DFT results

Crystal  Symmetry  System  Functional  Result  measured
HgCdS2  -  (11-20) thin film, roughly 8 angstroms thick  revPBE  electron affinity 4.36 eV  -
IrMn2Ge  #216  (110) facet, film thickness 4.1 Å  MACE-MPA-0 (machine-learned potential)  surface energy 1.28 J/m2  -
SnSi2Ge3  #156  neutral Ge on the Sn site (GeSn), 24-atom simulation cell  optB88-vdW  density of states within about 0.4 eV of the Fermi level 0.074 states/eV per atom  -
CdZn3O4  P3m1  neutral O vacancy (site 2 of 4), 32-atom cell  HSE06@PBE  calculated widest gap near the Fermi level 0.983 eV; calculated gap between filled and empty levels 0.983 eV  CdZn3O4 (alloy, P63mc): band gap 2.46 eV (film, near-band-edge luminescence)